Computed values

According to LDA, beta-brass (CuZn) (space group No. 221) has a V/N of 11.9 Å³/atom. Experimentally, CuZn (Pm-3m) has a volume of 12.77 Å³/atom (diffraction). According to r²SCAN, Sc3Ge2N3O4 (space group No. 119) has a direction-averaged hole mass mh (harmonic mean) of 1.133 mₑ. According to PET-OMat-S (machine-learned potential), rock-salt barium selenide (space group No. 225) (at a pressure of 1.5 GPa) has a V/N of 36.0 Å³/atom. When BaSe (Fm-3m) at ambient pressure is measured, the volume is 35.94 Å³/atom (diffraction). According to optB88-vdW, MoNbTa (space group No. 156) has an enthalpy of formation of -0.09 eV atom⁻¹. At the AM05 level, Ti2LaKO6 (space group No. 123) ((001)-plane biaxial strain: -1.6%) (remark: doubtful) shows a conduction-band effective mass of 0.58 mₑ. According to PBE+D3(BJ), Fe2PBr (space group No. 99) (NSP calculation) has an a-axis lattice constant of 3.662 Å, a c of 5.043 Å, a ρ_calc of 5.465 g/cm3 and a mean nearest-neighbor separation of 2.208 Å. According to HSE06@PBE, Ga2LiNaSe4 (space group No. 20) (in the unit cell of NaLiAl2Se4) has a computed VBM–CBM gap of 2.85 eV. According to PBEsol, InAlPBi (space group No. 160) has an enthalpy of formation of 0.00 eV atom⁻¹. According to PBE+U, CoFeLa2O6 (space group No. 2) has a highest spin magnetic moment among all atomic sites of 4.080 μB. At the MACE-MPA-0 (machine-learned potential) level, Al5SbAs4 (space group No. 160) shows an enthalpy of formation of -0.40 eV atom⁻¹. At the LDA level, Au2Sc (space group No. 139) shows a DOS within ~0.2 eV of EF of 0.332 states/eV per atom and an average band velocity magnitude at EF of 5.933 10⁵ m/s. At the TPSS level, cubic perovskite YAlO3 (space group Pm-3m) shows a conduction-band effective mass of 0.45 mₑ.